Q: What does DFT (PBEsol) give for K4ZnP2 (potassium zinc phosphide) (#166)?
A: The calculated density is 2.050 g cm⁻³, the mean NN distance is 2.800 Å, the lattice constant a is 5.552 Å, the cell parameter along the c axis is 25.83 Å and the mean distance between the zinc site and the 2 closest atoms is 2.193 Å.
In experiments on it, a = 5.664, c = 26.101 Å (diffraction).

Q: What does PET-OMAD-S (machine-learned potential) give for lithium aluminum disulfide (LiAlS2) (#122)?
A: The volume is 20 Å³/atom.

Q: What does DFT (r2SCAN) give for copper germanium telluride (Cu2GeTe3) (#44) (ε_biax = -2% in the (010) plane)?
A: The lowest optical phonon frequency at Γ (imaginary shown as negative) is 45.76 cm-1.

Task: estimate the DFT (r2SCAN) result for CuPN2 (I-42d) (-1.6% biaxial strain in the (110) plane).
Answer: static dielectric constant κ 10

Task: estimate the MVS result for Li2MoOF5 (#8).
Answer: total magnetic moment per atom 0.1 μB/atom

Q: What does hybrid DFT (HSE06) give for Au2CuPSe4 (#82)?
A: The heat of formation is -0.1 eV/atom.

Q: What does PET-OMat-S (machine-learned potential) give for AgSn2Sb3 (silver tin antimonide) (#9)?
A: The heat of formation is 0.0 eV/atom.

Q: What does AM05 give for Hf2Nb2In intermetallic (#139)?
A: The near-Fermi-level density of states (DOS, window half-width ≈ 0.4 eV) is 0.860 states/eV per atom.

Q: What does HSE06+D3 give for Ba2Al2Se5 (barium aluminum selenide) (#164)?
A: The calculated lowest direct bandgap is 2.679 eV.

Q: What does DFT (PBEsol) give for FrCs2I3F6 (#12) (remark: without LO-TO splitting)?
A: The maximum zone-center phonon frequency (no LO-TO splitting) is 447 cm-1.

Task: estimate the DFT (r2SCAN) result for RuPSe (#14) (ε_biax = +2.25% in the (001) plane).
Answer: lattice constant a 6.069 Å, lattice constant b 6.083 Å, cell parameter along the c axis 5.997 Å, calculated density 6.867 g cm⁻³, mean NN distance 2.413 Å and distance from phosphorus to the closest atom in its first coordination shell 2.401 Å
When unstrained RuPSe (arsenopyrite type, P21/c) is measured, the density is 7.14 g/cm³ (298 K, X-ray density).

Task: estimate the hybrid DFT (HSE06) result for Sr2SeTe (#160).
Answer: calculated lowest direct bandgap 3.056 eV

Q: What does hybrid DFT (HSE06) give for Fr2KBiH2F4 (I4/mmm)?
A: The heat of formation is -1.7 eV/atom.

Task: estimate the GFN1-xTB (tight binding) result for rhombohedral graphite (carbon) (#166) (+2% strain along [11-20], no Poisson relaxation).
Answer: elastic strain energy 11.99 meV per atom and longitudinal stress in uniaxial tension (+) or compression (−) 22.04 GPa

Q: What does DFT (r2SCAN) give for MgAgInSi (magnesium silver indium silicide) (#8)?
A: The volume is 21 Å³/atom.

Task: estimate the SevenNet-l3i5 (machine-learned potential) result for YMn2SnSi (yttrium manganese tin silicide) (#63).
Answer: volume 18 Å³/atom

Q: What does DFT (r2SCAN) give for MgZrAg intermetallic (#194)?
A: The phonon-limited in-plane resistivity ρab at 300 K is 108.4 uOhm cm, the c-axis ρe-ph at 300 K is 18.00 uOhm cm, the λ is 0.509 and the conduction-electron mean free path at 300 K is 4.152 nm.

Task: estimate the BEEF-vdW result for NbRhCoZn intermetallic (#119) (at 20 GPa) (remark: without LO-TO splitting).
Answer: maximum zone-center phonon frequency (no LO-TO splitting) 262 cm-1

Task: estimate the DFT (PBEsol) result for CsCo2P2 (cesium cobalt phosphide) (#139) (remark: without LO-TO splitting).
Answer: maximum zone-center phonon frequency (no LO-TO splitting) 400 cm-1

Q: What does HISS give for CoGaAl2 (Cmcm)?
A: The volume is 14 Å³/atom.

Task: estimate the CHGNet 0.3.0 (machine-learned potential) result for carborundum (SiC) (#44) (+2.25% biaxial strain parallel to (010), zero out-of-plane strain).
Answer: elastic strain energy 16.50 meV per atom and average in-plane stress (tensile positive) 10.04 GPa

Task: estimate the DFT (r2SCAN) result for CrB-type niobium monoboride (#63) (ε_biax = +3% in the (010) plane).
Answer: lowest optical phonon frequency at Γ (imaginary shown as negative) 197.7 cm-1

Q: What does DFT (r2SCAN) give for Cs2AcLaTeS3 (Pm) (on the lattice of Cs2AcLaSeS3)?
A: The static dielectric constant κ is 12.

Task: estimate the PET-MAD-S 1.6 (machine-learned potential) result for Cd2Mg2STeSe2 (#38).
Answer: Voigt–Reuss–Hill shear modulus 16.42 GPa, aggregate Young's modulus Y (VRH) 44.04 GPa, highest Γ-point phonon frequency of the simulation cell 310.9 cm-1, mixing energy relative to Cd2Mg2SSe3 and Cd2Mg2STe3 in the Amm2 structure 16.46 meV per atom, ν (Hill average) 0.341 and polycrystalline P-wave velocity 3.954 km s⁻¹

Q: What does hybrid DFT (HSE06) give for KPS2 (#164)?
A: The heat of formation is -0.3 eV/atom.

Task: estimate the DFT (PBEsol) result for ZrCu2Ga intermetallic (#123).
Answer: θD from elastic constants 326.8 K

Task: estimate the DFT (PBEsol) result for alpha-strontium metasilicate (#15) (ε_biax = +1.2% in the (001) plane).
Answer: static dielectric constant κ 8
Experiment gives unstrained SrSiO3 (C2/c) a static permittivity of 7 (approximate value).

Q: What does AM05 give for CsCl3 (cesium chloride) (#166)?
A: The average high-frequency dielectric constant is 3.259, the static refractive index n(0) averaged over directions is 1.805 and the ne − no is 0.628.

Task: estimate the DFT (PBEsol) result for AgCd2BO4 (#121) (cell parameters taken from AgZn2BO4) (remark: without LO-TO splitting).
Answer: maximum zone-center phonon frequency (no LO-TO splitting) 1053 cm-1

Q: What does DFT (r2SCAN) give for HgZnSSe (P3m1) (+3% biaxial strain in the (0001) plane)?
A: The volume is 25 Å³/atom.

Task: estimate the hybrid DFT (HSE06) result for Mg2Cd2Zn2Te5Se (#5).
Answer: volume 31 Å³/atom

Q: What does hybrid DFT (HSE06) give for LaYCN2O2 (#156)?
A: The volume is 15 Å³/atom.